Simulation summary

Formula & Symmetry & System & Theory & Remark & Result & measured \\
\hline
MgSO$_4$(1 0 0) & I$\bar{4}$, No. 82 & 10.4 Å thin film & MS-PBEl & - & computed lowest direct bandgap 5.604 eV & - \\
Be$_2$SnSiP$_4$ & I$\bar{4}$, No. 82 & - & GW (G₀W₀@r2SCAN) & - & computed lowest direct bandgap 1.950 eV & - \\
Cd$_4$ZnS$_4$Se(0 1 0) & Imm2, No. 44 & 6.1 Å thin film & HSE03+SOC & - & computed lowest direct bandgap 2.244 eV & - \\
Ag$_4$SiO$_4$(0 0 1) & P4$_2$/n, No. 86 & 9.3 Å thin film & vdW-DF3-opt2 & - & computed lowest direct bandgap 0.459 eV & - \\
BaScAuTe$_3$(1 1 0) & P2$_1$/m, No. 11 & 11.5 Å thin film & HSEsol & - & computed lowest direct bandgap 1.586 eV & - \\
Mg$_3$Sn$_5$O$_8$ & Cmm2, No. 35 & 2D slab, layer number N = 1 & DFT-LDA & - & computed lowest direct bandgap 2.135 eV & - \\
LaOH & F$\bar{4}$3m, No. 216 & - & HSE06 hybrid DFT & - & computed lowest direct bandgap 4.969 eV & - \\
Cs$_2$K$_2$HgSb$_2$ & R$\bar{3}$m, No. 166 & - & r2SCAN+SOC & - & computed lowest direct bandgap 1.031 eV & - \\
MgBi2Te4 & R-3m & - & HISS & - & computed lowest direct bandgap 1.352 eV; hole eff. mass (directional harmonic avg.) 0.356 m₀ & - \\
Pb2CdI6 & P-31m & sheet, 1 layer & HSE12 & - & computed lowest direct bandgap 3.799 eV & - \\
ZrSnS$_4$ & Pmc2$_1$, No. 26 & 2D slab, layer number N = 1 & GW (G₀W₀@r2SCAN) & - & computed lowest direct bandgap 2.582 eV & - \\
K$_2$Na$_2$ThO$_4$(0 0 1) & C2/m, No. 12 & 7.1 Å thin film & rMS-RPBEl & - & computed lowest direct bandgap 1.558 eV & - \\
Mg2Zn3Se2Te3 & R3m & (11-20) surface, 8.5 Å film & DFT-LDA & - & computed lowest direct bandgap 1.926 eV & - \\
Ge3SSeTe & Cm & (0 1 0)-oriented surface, slab thickness = 9.9 Å & r2SCAN meta-GGA & - & computed lowest direct bandgap 0.783 eV & - \\
InAu$_2$SbBi$_2$(11$\bar{2}$0) & R3m, No. 160 & 4.7 Å thin film & HSE06 hybrid DFT & - & computed lowest direct bandgap 0.324 eV & - \\
SrCaZnAs$_2$ & Cmc2$_1$, No. 36 & - & HSE06 hybrid DFT & - & computed lowest direct bandgap 1.427 eV & - \\
MgAg$_2$SiSSe$_3$(0 1 0) & Cm, No. 8 & 4.1 Å thin film & HSE06 hybrid DFT & - & computed lowest direct bandgap 3.200 eV & - \\
KAuBr3 & C2/m & (100) surface, 16.2 Å film & HISS & - & computed lowest direct bandgap 1.399 eV & - \\
scheelite-type CaMoO$_4$ & - & - & HSE06@PBE & - & computed lowest direct bandgap 5.234 eV & band gap = 4.5 eV (tetragonal scheelite, single crystal, optical absorption) \\
Ba$_2$MgP$_2$(1 0 0) & Cmc2$_1$, No. 36 & 8.9 Å thin film & BEEF-vdW & - & computed lowest direct bandgap 0.572 eV & - \\
NaO(1 0 0) & Immm, No. 71 & 12.5 Å thin film & HSEsol & - & computed lowest direct bandgap 3.110 eV & - \\
ZrTeHI & R3m, No. 160 & 2D slab, layer number N = 1 & HISS & - & computed lowest direct bandgap 2.652 eV; hole eff. mass (directional harmonic avg.) 0.588 m₀ & - \\
In$_2$Ga$_2$Se$_5$Te & Cm, No. 8 & 2D slab, layer number N = 1 & HSE06+D3(BJ) & - & computed lowest direct bandgap 1.208 eV & - \\
Pd$_3$Zn$_2$O$_8$(1 1 0) & C2/m, No. 12 & 10.0 Å thin film & HSE06 hybrid DFT & - & computed lowest direct bandgap 1.827 eV & - \\
ZrSn$_2$S$_6$ & P$\bar{3}$1m, No. 162 & - & r2SCAN+D3(BJ) & - & computed lowest direct bandgap 1.081 eV & - \\
ZrPtSSe3 & Pm & sheet, 3 layers & rVV10 & - & computed lowest direct bandgap 0.352 eV & - \\
Bi$_2$S$_2$Te & R3m, No. 160 & 2D slab, 2-layer slab & HSE06+D3 & - & computed lowest direct bandgap 0.921 eV & - \\
RbK2Bi & P-6m2 & (11-20)-oriented surface, slab thickness = 9.3 Å & HSE06 hybrid DFT & doubtful: the gap is so narrow that the bands may be crossed or inverted & computed lowest direct bandgap 0.058 eV & - \\
Ba$_2$InPbP(0 1 0) & P2$_1$/m, No. 11 & 4.7 Å thin film & HSEsol & - & computed lowest direct bandgap 0.666 eV & - \\
SrZnBiH(11$\bar{2}$0) & P3m1, No. 156 & 9.0 Å thin film & HSE06 hybrid DFT & - & computed lowest direct bandgap 1.976 eV & - \\
half-Heusler TiRhSb & F-43m & (110) surface, 4.3 Å film & HSE06 hybrid DFT & - & computed lowest direct bandgap 1.063 eV & - \\
IrP$_2$(0 1 0) & P2$_1$/c, No. 14 & 5.8 Å thin film & HSE06 hybrid DFT & - & computed lowest direct bandgap 1.222 eV & - \\